Simulation summary

[r²SCAN shifted to the HSE06 gap] Ca2VN3 (Cmce): calculated energy difference ΔE (absorption onset minus band gap) = 0.01 eV, direct-transition absorption onset at α = 10 × 10⁴ cm⁻¹ = 3.22 eV, direct absorption coefficient at 589 nm = 0.00 per μm, photovoltaic efficiency limit of a 0.5 μm film from direct optical transitions = 14.0 %
[HSE06 hybrid DFT] RbGaBr3 (P2_1/c, No. 14): calculated min. direct gap = 4.45 eV, calculated energy gap including spin-orbit interaction = 4.34 eV
[r2SCAN meta-GGA] CsCO2N6 (P2_1/c, No. 14): atomic volume = 15.7 Å³/atom; vs expt.: volume 15.32 Å³/atom (173 K, diffraction)
[r2SCAN meta-GGA] Pr2Ni3Ge5 (Ibam, No. 72): unscreened Drude plasma energy = 3.32 eV, minimum unscreened ħω_p over polarizations = 2.53 eV, lowest bulk plasmon energy = 16.13 eV, solar absorptance α_s (opaque) = 43 %, visible light transmittance of a 10 nm film = 24 %, hyperbolic bandwidth = 0.00 eV
[r2SCAN meta-GGA] ScW2Fe9 (R-3m, No. 166): Bader volume averaged over Sc sites = 10.6 Å^3, Bader volume averaged over W sites = 17.1 Å^3, Bader volume averaged over Fe sites = 12.5 Å^3
[r2SCAN meta-GGA] Ba2AlSn3 (Cm, No. 8): modulus of rigidity = 25.3 GPa, Young modulus = 62.0 GPa, transverse contraction ratio = 0.22, density = 5.29 g cm⁻³, bulk modulus of elasticity = 36.2 GPa, Ranganathan–Ostoja-Starzewski anisotropy index = 1.1
[r²SCAN+rVV10] CsKSiSeS2 (C2/m): n-type DOS effective mass = 1.3 mₑ, effective conduction band density of states (300 K) = 3.8e+19 per cm³, energy separation between the two lowest conduction bands = 0.70 eV, valence-band hole effective mass = 2.7 mₑ, effective hole mass for density of states calculations = 2.7 mₑ, valence-band effective DOS at room temperature = 1.1e+20 per cm³
[r2SCAN meta-GGA] Sr2SnSe3 (C2/c, No. 15): r²SCAN energy gap without spin-orbit interaction = 1.90 eV